Calculated properties

With SevenNet-l3i5 (machine-learned potential), we obtain for NbRh$_2$Cu intermetallic [Fm$\bar{3}$m, no. 225] an elastic stiffness constant C$_{11}$ of 186.5 GPa, an elastic stiffness constant C$_{12}$ of 204.4 GPa and an elastic stiffness constant C$_{44}$ of 83.67 GPa. With MACE-MPA-0 (machine-learned potential), we obtain for the barium palladium nitride BaPdN [P4$_2$/mmc, no. 131] a G$_{VRH}$ of 26.86 GPa, an isotropic Young's modulus in the Voigt–Reuss–Hill (VRH) scheme of 70.34 GPa, an elastic stiffness constant C$_{11}$ of 130.1 GPa, an elastic stiffness constant C$_{12}$ of 44.33 GPa, an elastic stiffness constant C$_{13}$ of 32.29 GPa and an elastic stiffness constant C$_{33}$ of 88.03 GPa. Calculations on the lutetium lead iodide Lu$_2$PbI$_2$ [R$\bar{3}$m, no. 166] ((0001) in-plane biaxial strain of -2.25%) with r2SCAN+D3(BJ) yield a cell parameter a of 4.217 angstrom, a unit-cell parameter c of 31.96 angstrom, a mass density of 8.207 g/cm^3, a nearest-neighbor distance averaged over all atoms of 3.014 angstrom, a smallest first-neighbour distance of lead of 2.956 angstrom and a distance from Pb to its farthest first-shell neighbor of 2.956 angstrom. With r2SCAN+D3(BJ)-ATM, we obtain for Sn$_3$GeS$_2$Se$_6$ [P3m1, no. 156] (-1.2% [1$\bar{1}$00] uniaxial strain) an E$_{strained}$ − E$_{unstrained}$ of 1.216 meV per atom and a uniaxial normal stress (compression negative) of -1.310 GPa. With HSE12s, we obtain for MoGeO2 [R-3m] (-3% uniaxial strain along [11-20]) a lowest zone-centre optic mode frequency (negative when imaginary) of 84.11 cm-1. With PBEsol, we obtain for Li2TiF6 [P-31m] (remark: doubtful: two programs disagree under PBEsol) a direction-averaged lattice contribution to the thermal conductivity at room temperature of 3.317 W/(m·K), a lattice thermal conductivity perpendicular to the c axis at room temperature of 2.783 W/(m·K), a c-axis κ$_{lat}$ at room temperature of 4.385 W/(m·K) and a directionally averaged lattice thermal conductivity at room temperature without isotope scattering of 3.328 W/(m·K). With WC, we obtain for the lithium barium zirconium sulfide Li$_2$Ba$_2$ZrS$_5$ [C2/m, no. 12] ((001) in-plane biaxial strain of +0.5%) a volume of 23.0 Å^3/atom. Calculations on the lead zinc selenide Pb$_5$ZnSe$_6$ [C2/m, no. 12] with PET-MAD-S 1.6 (machine-learned potential) yield a volume of 27.9 Å^3/atom. Measurements on unstrained Cu2CdSnSe4 (I-42m) find a volume of 24.26 Å³/atom (diffraction). Calculations on stannite Cu$_2$CdSnSe$_4$ ((100) in-plane biaxial strain of -2.4%) with HSE06 yield a volume of 24.3 Å^3/atom. Calculations on AuGaSTe [I2$_1$2$_1$2$_1$, no. 24] with HSE06 yield a ΔE$_f$ of -0.33 eV atom⁻¹. With r2SCAN+rVV10, we obtain for ScGe$_2$SbSe$_5$ [P3m1, no. 156] a lowest zone-centre optic mode frequency (negative when imaginary) of 30.83 cm-1. With PBEsol, we obtain for Ge2SeS2 [Cc] a K$_0$ of 8 GPa. Calculations on La$_{10}$CuAu intermetallic [I4/mmm, no. 139] with PET-OMat-S (machine-learned potential) yield a volume of 33.2 Å^3/atom. With PET-OMAD-S (machine-learned potential), we obtain for chalcopyrite ZnGeAs$_2$ [I$\bar{4}$2d, no. 122] (under biaxial strain of +3.6% in the (001) plane, other dimensions fixed) a lowest zone-centre optic mode frequency (negative when imaginary) of 75.24 cm-1. Calculations on Hf$_3$Se$_4$Te$_2$ [P$\bar{3}$m1, no. 164] with HSE06+D3(BJ) yield a theoretical energy band gap of 0.00 eV. Calculations on MgCd$_2$STe$_2$ [I$\bar{4}$m2, no. 119] with PET-OMAD-S (machine-learned potential) yield a volume of 30.5 Å^3/atom.